Calculated properties

Calculations on CdMnTe$_2$ [Cm] (sheared by +2.25% between the [100] and [010] axes) with LDA (VWN) yield a calculated bandgap of 0.8 eV. As measured, unstrained CdMnTe2 (alloy, F-43m) has a band gap of 2.1 eV (293 K, optical absorption edge).

With GFN1-xTB (tight binding), we obtain for Sn$_5$Ge$_3$Si$_4$ [P3m1] a shear modulus (VRH average) of 22.26 GPa, a Hill-averaged Young's modulus of 59.54 GPa, a second-order elastic constant C$_{11}$ of 86.64 GPa, a second-order elastic constant C$_{12}$ of 42.55 GPa, a second-order elastic constant C$_{13}$ of 44.09 GPa and a second-order elastic constant C$_{33}$ of 120.1 GPa.

Calculations on ordered W$_{0.5}$Mo$_{0.5}$N [P3m1] with DFT (PBE) yield a N(E) within ~0.2 eV of E$_F$ of 0.352 states/eV per atom.

Calculations on InGa$_4$Al$_3$N$_8$ [Cm] with DFT (PBEsol) yield a hole effective mass (harmonic mean over directions) of 0.633 mₑ.

With WC, we obtain for ordered Mg$_{0.5}$Zn$_{0.5}$S [P$\bar{4}$m2] a calculated min. direct gap of 2.524 eV.

With rev-vdW-DF2, we obtain for ScHO$_2$ [P2$_1$/m] an E − E(R$\bar{3}$m) of -21.80 meV/atom.

Calculations on NdCoAl$_4$ [Pmma] with MACE-MPA-0 (machine-learned potential) yield a volume per atom of 18 Å3/atom.

Calculations on Hf2CoNi3Si4 [C222] with DFT (PBE) yield a unit-cell edge length a of 5.292 Å, a cell length b of 9.702 Å, a lattice parameter c of 5.290 Å, a density ρ of 8.611 g/cc, an average nearest-neighbour interatomic distance of 2.381 Å and a shortest Ni–neighbor distance in the first coordination shell of 2.261 Å.